DFT-HSE06 gives a rhombohedral Cd4ZnS4Te(11-20) slab (R3m, no. 160) (4.1 Å film) a calculated smallest direct gap of 3.120 eV.

DFT-HSE06 predicts that an orthorhombic Hg2Zn3S2Te3(0 1 0) slab (Imm2, no. 44) (8.5 Å film) has a calculated smallest direct gap of 1.352 eV.

DFT-HSE06 predicts that a wolframite-type ScTaO4(1 1 0) slab (3.7 Å film) has a calculated smallest direct gap of 5.409 eV.

HISS predicts that an orthorhombic SrO2(1 0 0) slab (Immm, no. 71) (10.5 Å film) has a calculated smallest direct gap of 4.094 eV.

DFT-PBEsol predicts that a trigonal RaCd2P2(11-20) slab (P-3m1, no. 164) (4.4 Å film) has a calculated smallest direct gap of 0.953 eV.

DFT-HSE06 gives a monoclinic Sr2NbN3(0 0 1) slab (C2/c, no. 15) (12.5 Å film) a calculated smallest direct gap of 2.794 eV.

DFT-HSE06 gives a trigonal GaBP2(11-20) slab (P3m1, no. 156) (8.7 Å film) a calculated smallest direct gap of 1.803 eV.

HSEsol predicts that an orthorhombic SnGe2(1 1 0) slab (Imma, no. 74) (11.9 Å film, hydrogen-capped) has a calculated smallest direct gap of 1.359 eV.

N12-SX gives orthorhombic GeS2 (Fdd2, no. 43) a calculated smallest direct gap of 3.754 eV.

DFT-r2SCAN gives GaAl2Sb3 (Cc) a calculated smallest direct gap of 1.272 eV.

r2SCAN+D3(BJ)-ATM predicts that IrBiSb (P21/c) (remark: doubtful: the gap is so narrow that the bands may be crossed or inverted) has a calculated smallest direct gap of 0.451 eV.

DFT-HSE06 gives the (100) surface of CaSnO3 (Pnma) (5.7 Å film) a calculated smallest direct gap of 3.553 eV.

rev-vdW-DF2 predicts that a monoclinic Ag2GeS3(0 1 0) slab (Cc, no. 9) (6.0 Å film) has a calculated smallest direct gap of 1.420 eV. As measured, bulk Ag2GeS3 (Cmc21) has a smallest direct gap of 2.13 eV (powder, UV-vis diffuse reflectance).

DFT-PBEsol gives a trigonal Cs2KI3(11-20) slab (P-3m1, no. 164) (7.9 Å film) a calculated smallest direct gap of 3.355 eV.

DFT-HSE06 gives trigonal Cd3STe2 (P3m1, no. 156) a calculated smallest direct gap of 0.987 eV.

HSE06+D3 gives a sheet of BaSbSe2F (P21/c) (1 layer) a calculated smallest direct gap of 2.211 eV.